orthorhombic In2Ga2AlP5 in Imm2, no. 44 by optB88-vdW => electron effective mass 0.15 m_e
MgAl4 in C2/m, (001) surface, 6.2 Å film by MEAM (force field) => surface energy 0.78 J/m2
1T-SnSSe, 2D slab, 5-layer slab by rev-vdW-DF2 => computed smallest direct gap 0.596 eV
monoclinic ZrSnS4 in P2/m, no. 10, 2D slab, 4-layer slab by PBE+D3(BJ) => mean distance to the nearest neighbour 2.556 Å, height between the outermost atoms 20.25 Å, mean spacing of the layers 5.766 Å
orthorhombic LaTiGe2 in Cmcm, no. 63, (001) surface plane, 10.4 Å thick film by LDA (remark: doubtful: it includes the strain energy of another functional's geometry) => surface energy 1.54 J/m2
PdTa2Te3Se3, sheet by PBEsol (remark: doubtful: it includes the strain energy of another functional's geometry) => formation energy -0.48 eV/atom
Mg2GeSiN4 in Pc, neutral Mg-on-Ge antisite, 32-atom cell, from the pure elements by MACE-MPA-0 (machine-learned potential) => formation energy 2.45 eV
monoclinic Y4Bi2NbSbO14 in C2/m, no. 12 by PBEsol => computed band gap 2.05 eV
rhombohedral Ga4AlSb5 in R3m, no. 160, (11-20) surface plane, 4.3 Å thick film by PET-MAD-S 1.6 (machine-learned potential) => surface energy 0.50 J/m2
monoclinic Sc3InGa2N6 in Cm, no. 8 by PBEsol0 => computed widest gap near the Fermi level 3.239 eV, computed gap between filled and empty levels 3.239 eV
cubic Au (gold) in Fm-3m, no. 225, (111) surface plane, 9.4 Å thick film by PBE+D4 => density of states within about 0.2 eV of the Fermi level 0.309 states/eV per atom
WZ indium phosphide by HSE06@PBE => computed band gap 1.13 eV [expt.: InP (P63mc): band gap 1.42 eV (nanostructure, 300 K, photoluminescence)]
Ga2TeSe in P3m1, sheet, 2 layers by PBE+D3(BJ) => ionization potential 4.95 eV
Ru2Pt in Immm, (001) surface, 16.5 Å film by PBE => work function 4.36 eV
Zn5S3Se2 in R3m, (11-20) surface, 5.9 Å film by PET-OMat-S (machine-learned potential) => surface energy 0.36 J/m2
HfGeO4 in Cmmm, (100) surface, 9.8 Å film by HSE06@PBE => ionization potential 8.95 eV
LiC6 in P6/mmm, neutral C vacancy, under -3% of biaxial strain in the (0001) plane, 42-atom cell by PBEsol => mean outward shift of the defect site's first shell of neighbours 0.021 Å, largest shift of a host atom 1.274 Å
PbBr2 in P63mc, sheet, 1 layer by HSE06@PBE => electron affinity 3.96 eV
trigonal Al2NP in P3m1, no. 156, (11-20) surface plane, 6.9 Å thick film by rSCAN => ionization potential 5.55 eV
D022 VNi3 in I4/mmm, no. 139, (100) surface plane, 5.3 Å thick film by PET-OMat-S (machine-learned potential) => surface energy 2.73 J/m2
cubic gallium nitride, (110) surface plane, 6.4 Å thick film by vdW-DF => ionization potential 5.83 eV [expt.: GaN (P63mc): ionisation energy 7.5 eV (p-type; sum of electron affinity and band gap)]
rhombohedral Zn2SeTe in R3m, no. 160 by PBE0@PBE => computed band gap 1.99 eV [expt.: ZnSe0.5Te0.5 (alloy, F-43m): band gap 2.3 eV]
rhombohedral HgZnSeTe in R3m, no. 160, (11-20) surface plane, 6.6 Å thick film by PBE => surface energy 0.12 J/m2
L11 NiCu in R-3m, no. 166, (11-20) surface plane, 4.9 Å thick film by r2SCAN => magnetic moment 0.29 μB/atom
monoclinic MgCuO2 in P2_1/m, no. 11, N at the O position (site 4 of 4), x_N = 6.25% by r2SCAN (remark: doubtful: the moment doesn't fit the electron count, so bands are partly filled on this k-mesh) => net spin moment of the cell 1.315 μB, largest spin moment on one atom 0.435 μB
FeB-type titanium monosilicide in Pnma, no. 62, (100) surface plane, 9.8 Å thick film by PBE => work function 2.99 eV
orthorhombic Al3PAs2 in Imm2, no. 44, Te at the P position, 1 in every 5 substituted by LAK (remark: doubtful: it includes the strain energy of another functional's geometry) => substitution energy 2.20 eV
tetragonal PdGa5 in I4/mcm, no. 140, Ni at the Pd position, 1 in every 4 substituted by PW91 (remark: doubtful) => density of states within about 0.4 eV of the Fermi level 0.250 states/eV per atom
Ga5P2As2Sb in Cm, (010) surface, 8.0 Å film by PBEsol => mean distance to the nearest neighbour 2.387 Å, distance between the film's outermost nuclei 6.984 Å, shortest distance between two atoms 2.317 Å
FeNiB in Ima2 by vdW-DF-cx => magnetic moment 0.70 μB/atom
rhombohedral GeBi2Te4 in R-3m, no. 166, 2D slab, 2-layer slab by r2SCAN+rVV10 => electron affinity 4.15 eV
B1 magnesium oxide, (001) surface plane, 17.0 Å thick film by PBEsol+D3(BJ) (remark: doubtful: it includes the strain energy of another functional's geometry) => surface energy 1.68 J/m2 [expt.: surface energy 1.2 J/m² (rock-salt, (001) face)]